Simulation summary

| Compound | Space group | System | Theory | Remark | Result | experimental value |
|---|---|---|---|---|---|---|
| ZrS2 | R-3m | +1% biaxial strain in the (0001) plane | r²SCAN+D3(BJ) | - | cell volume per atom 23 A^3/atom | - |
| tetragonal LuGa4N5 | I4/m | - | hybrid DFT (HSE06) | - | theoretical direct band gap 2.971 eV | - |
| monoclinic InGaAl2Sb2As2 | Cm | +3.6% uniaxial deformation along [010] | hybrid DFT (HSE06) | - | theoretical band gap 1.0 eV | - |
| rhombohedral InAl3As2Sb2 | R3m | +3% biaxial strain parallel to (0001) | DFT (r2SCAN) | - | theoretical band gap 0.7 eV | - |
| In2PAs | P3m1 | +1.2% biaxial strain in the (0001) plane | HSEsol | - | theoretical band gap 0.7 eV | - |
| cubic Hf2NiAg | Fm-3m | - | DFT-PBEsol | - | cell volume per atom 17 A^3/atom | - |
| monoclinic Rb2KNaPt2C4 | Cm | - | r²SCAN+D3(BJ) | doubtful: it includes the strain energy of another functional's geometry | formation energy per atom -0.1 eV per atom | - |
| tetragonal LaNiSi | I41md | - | OFR2 | - | formation energy per atom -0.8 eV per atom | - |
| Lu2OSeF2 | R-3m | +2% biaxial strain in the (11-20) plane | HSE12+SOC | - | theoretical band gap 3.7 eV | - |
| trigonal FeIr2 | P-3m1 | - | HISS | - | theoretical band gap 0.0 eV | - |
| Al5P3Sb2 | I-4m2 | - | DFT-PBEsol | doubtful | CBM effective mass 0.26 m_e | - |
| orthorhombic zinc diphosphide | Pna21 | - | DFT-PBEsol | - | cell volume per atom 19 A^3/atom | ZnP2 (P41212): volume = 19.99 Å³/atom (diffraction) |
| tetragonal ZnPd2In | P4/mmm | - | DFT-PBEsol | - | cell volume per atom 15 A^3/atom | - |
| orthorhombic Pd3Cu5 | Cmmm | +0.8% uniaxial deformation along [001] | DFT (r2SCAN) | without LO-TO splitting | maximum zone-center phonon frequency (no LO-TO splitting) 242 cm⁻¹ | - |
| orthorhombic WMo | Cmmm | - | LAK | - | electronic DOS in a window of about ±0.2 eV centered on the Fermi energy 0.446 states/eV per atom; Fermi-surface average of vF 8.070 10⁵ m/s | - |
| tetragonal dinickel boride | I4/mcm | -1.2% uniaxial deformation along [001] | hybrid DFT (HSE06) | - | lowest optical phonon frequency at Γ (imaginary shown as negative) 144.1 cm⁻¹ | - |
| cubic Ba2TiTaO6 | Fm-3m | - | hybrid DFT (HSE06) | without LO-TO splitting | maximum zone-center phonon frequency (no LO-TO splitting) 744 cm⁻¹ | - |
| B3 beryllium sulfide | - | under an applied pressure of 4.5 GPa | DFT (r2SCAN) | without LO-TO splitting | maximum zone-center phonon frequency (no LO-TO splitting) 600 cm⁻¹ | - |
| NbTaV | Imma | +3% shear strain between [100] and [001] | SevenNet-l3i5 (machine-learned potential) | without LO-TO splitting | maximum zone-center phonon frequency (no LO-TO splitting) 285 cm⁻¹ | - |
| tetragonal Ga2GeSe | I-42d | - | DFT-PBEsol | - | CBM effective mass 0.02 m_e | - |
| tetragonal VPd2Pt | P4/mmm | -0.8% biaxial strain parallel to (100) | DFT (LDA) | - | electronic DOS in a window of about ±0.2 eV centered on the Fermi energy 1.129 states/eV per atom; Fermi-surface average of vF 2.217 10⁵ m/s; DOS spin polarization near EF 84.98 %; maximum spin magnetic moment on a single atom 1.190 μB | - |
| tetragonal MgZn3Zr4Bi4 | I4mm | - | DFT (LDA) | - | electronic DOS in a window of about ±0.4 eV centered on the Fermi energy 0.480 states/eV per atom | - |
| ThCr2Si2-type SrCo2Si2 | - | -0.5% biaxial strain parallel to (001) | DFT-PBEsol | without LO-TO splitting | maximum zone-center phonon frequency (no LO-TO splitting) 403 cm⁻¹ | - |
| Sc2GaAl2N5 | R3m | - | hybrid DFT (HSE06) | - | theoretical band gap 1.8 eV | - |
| cubic AgCu7 | Fm-3m | - | MS2 | - | electronic DOS in a window of about ±0.2 eV centered on the Fermi energy 0.315 states/eV per atom | - |
| HgGeS | P3m1 | - | rVV10 | - | single-crystal elastic constant C33 24.64 GPa; single-crystal elastic constant C44 1.58 GPa; Poisson's ratio (Voigt–Reuss–Hill average) 0.391 | - |
| weberite strontium pyroantimonate | - | under biaxial strain of -2.4% in the (001) plane, other dimensions fixed | DFT-PBEsol | - | lowest optical phonon frequency at Γ (imaginary shown as negative) 61.67 cm⁻¹; average electronic part of the relative permittivity 4.011; polarization-averaged long-wavelength refractive index 2.003 | - |
| orthorhombic Fe8SbAs2P | Imm2 | - | hybrid DFT (HSE06) | doubtful: the cell isn't fully relaxed | electronic DOS in a window of about ±0.4 eV centered on the Fermi energy 0.311 states/eV per atom; DOS spin polarization near EF -20.70 %; maximum spin magnetic moment on a single atom 3.510 μB; formation energy referenced to the Imma phases of Fe4SbAs and Fe4AsP 23.04 meV/atom | - |
| triclinic Cs2RbK3TeS2Se3 | P1 | - | DFT (LDA) | - | CBM effective mass 0.32 m_e | - |
| trigonal dititanium nitride | P-3m1 | - | DFT (r2SCAN) | - | cell volume per atom 12 A^3/atom | Ti2N (I41/amd): volume = 12.58 Å³/atom (diffraction) |
| Mg2Zr3Cu | P4/mmm | - | DFT (r2SCAN) | - | cell volume per atom 21 A^3/atom | - |
| MgAu2SnSe3Te | Cm | - | DFT (r2SCAN) | - | formation energy per atom -0.4 eV per atom | - |